{"compound": "Sc8Te3Se9", "space_group": "C2, monoclinic", "system": "(010) in-plane biaxial strain of +4.5%", "method": "HSE06", "computed minimum direct energy gap [eV]": 1.283, "elastic strain energy [meV atom⁻¹]": 28.13, "mean in-plane stress (negative in compression) [GPa]": 3.670}
{"compound": "Ba3GeO", "space_group": "Pm-3m", "method": "LC-ωPBE", "computed minimum direct energy gap [eV]": 3.552, "measured": "Ba3GeO (Pnma): optical gap = 0.58 eV (at an unstated temperature, by diffuse reflectance, on a polycrystal)"}
{"compound": "carbon dioxide-III", "system": "pressurized to 6 GPa", "method": "HSE06+D3", "computed minimum direct energy gap [eV]": 9.331, "hole effective mass (harmonic mean over directions) [m_0]": 2.019}
{"compound": "Ca2SnMg2Se5", "space_group": "I4mm, tetragonal", "system": "in the Pb2SnMg2Se5 lattice", "method": "r²SCAN-L", "computed minimum direct energy gap [eV]": 0.757}